Formula, Symmetry, System, Functional, Remark, Result, lab value
BaCdSbF, P4/nmm, -, r²SCAN, -, bulk modulus 43 GPa, -
Mg3SbN, Pm-3m, (310) surface, r²SCAN, -, surface energy 1.09 J/m², -
triclinic TlTeS, P1, (01-2) facet, r2SCAN+rVV10, -, surface energy 0.35 J/m², -
tetragonal Ca₅Ge₃F, I4/mcm, -, r²SCAN, -, volume 24.0 Å³ per atom, -
cubic Li₂PdIn, F-43m, "wavelength: 532, thickness: 10", PBEsol, -, yellowness b* 24; chroma C* 24; share of sunlight that a flat surface absorbs 20 %; transmittance of daylight through a film 10 nm thick 61 %; width of the hyperbolic range of photon energy 0.00 eV; contrast of the reflectance between polarisations at 532 nm 0 points, -
rhombohedral Bi₂Sn₃Te₆, R-3m, -, r2SCAN+U, -, computed least direct gap 0.55 eV, -
monoclinic Ga₃SiCN₃, Pm, -, r²SCAN, -, density 5.47 g/cm³; energy above competing phases 58 meV/atom; cohesive energy 4.97 eV/atom, -
wakefieldite (YVO₄), -, -, PBE0, -, computed least direct gap 5.36 eV; density 4.26 g/cm³; energy above competing phases -204 meV/atom, "band gap = 3.8 eV, density = 4.23 g/cm³ (zircon, single crystal)"
hexagonal LuPt₂B, P6₂22, -, anisotropic Eliashberg theory in r2SCAN, -, superconducting temperature by anisotropic Eliashberg theory in r2SCAN 0.0 K, -
triclinic HgAsF₄, P-1, -, r²SCAN, -, magnetic moment 0.00 μB per atom, -
alpha-cristobalite GeO2, P41212, -, r²SCAN, -, shear modulus 26 GPa; Young's modulus 54 GPa, "GeO2 (amorphous): shear modulus = 18 GPa; GeO2 (amorphous, vitreous): Young's modulus = 43.3 GPa (298 K)"
rhombohedral Sr₂PCl, R-3m, (0001) facet, r2SCAN+rVV10, -, ionization energy 4.13 eV, -
orthorhombic BiSc₃Te₂, Immm, (103) facet, r²SCAN, -, surface energy 0.38 J/m², -
cubic TaTc, Pm-3m, (111) facet, r²SCAN, -, surface energy 3.57 J/m², -
Zn2VN3, Cmc21, -, r²SCAN, -, volume 11.5 Å³ per atom, -
cubic La₆Mg₂₃P, Fm-3m, -, r²SCAN, -, volume 26.0 Å³ per atom, "volume = 26.12 Å³/atom (298 K, diffraction)"
orthorhombic SiTe, Cmc2₁, temperature: 300, HSE06+D3, -, lattice thermal conductivity along c at 300 K by the Boltzmann equation in HSE06 13.67 W/(m K), -
Ba2CuScO4, P4/mmm, -, r2SCAN0, without LO-TO splitting, highest zone-center phonon 694 cm⁻¹, -
tetragonal CuIn₃P₂S₂, P-4m2, (001) facet, r2SCAN+rVV10, -, surface energy 0.42 J/m², -
monoclinic InTe₅, Cm, -, r2SCAN+rVV10, -, ratio of the second-greatest to the greatest of the three principal plasma energies 0.84; share of sunlight that a flat surface absorbs 25 %; transmittance of daylight through a film 200 nm thick 0.00 %; plasmonic quality −ε1/ε2 at 555 nm 1.06; reflectance at 555 nm 77 %; contrast of the reflectance between polarisations at 555 nm 6 points, -
triclinic K₂Cu₃Ge₅O₁₄, P-1, -, "HSE06, on the structure from r2SCAN+U, of the electrons alone, at long wavelengths", -, birefringence 0.124; refractive index 1.758, -
monoclinic TeSe₅, C2, -, r2SCAN+rVV10, -, volume 27.9 Å³ per atom, -
orthorhombic Mg₃Nb₂O₈, Cmce, -, PBE0, -, magnetic moment 0.00 μB per atom, -
tetragonal LaIrSi₃, I4mm, -, "the Boltzmann equation for a metal (r2SCAN, scaled by Ziman's formula, with PBEsol's spin-orbit correction)", -, "phonon-limited resistivity at 77 K by Ziman's formula in r2SCAN, with any correction for spin-orbit coupling 3.18 μΩ cm", -
SrLa2Se4, I-42d, -, r²SCAN, -, lattice thermal conductivity along a at 300 K by the Boltzmann equation in r2SCAN 1.43 W/(m K); lattice thermal conductivity along b at 300 K by the Boltzmann equation in r2SCAN 1.43 W/(m K); lattice thermal conductivity along c at 300 K by the Boltzmann equation in r2SCAN 1.45 W/(m K); free path beyond which half of the heat is carried at 300 K by the Boltzmann equation in r2SCAN 11.1 nm; mean lattice thermal conductivity with one isotope of each element at 300 K by the Boltzmann equation in r2SCAN 1.45 W/(m K); share of the heat-carrying phonons' scattering that is by four-phonon collisions at 300 K by the Boltzmann equation in r2SCAN 7.3 %, -
GdCu6O8Cl, Fm-3m, -, r2SCAN+U, -, volume 12.3 Å³ per atom, -
tetragonal Li₂CdSnS₄, I-4, -, HSE06, -, computed least direct gap 3.20 eV, "Li2CdSnS4 (Pmn21): band gap = 3.26 eV (powder, diffuse reflectance)"
Ca2AlTaO6, P21/c, -, evGW0, -, computed band gap 7.05 eV, -
monoclinic Cd₃Te₂Se, Cc, -, r²SCAN, -, magnetic moment 0.00 μB per atom, -
monoclinic CaPd₄Si₃, P2₁/m, -, "r2SCAN, from the Fermi surface", -, mean plasma frequency 3.60 eV, -
rhombohedral Sc₂O, R-3m, -, r2SCAN+rVV10, -, volume 15.4 Å³ per atom, -
cubic Ti₃AlC₄, Pm-3m, -, r²SCAN, -, shear modulus 155 GPa; Young's modulus 385 GPa, -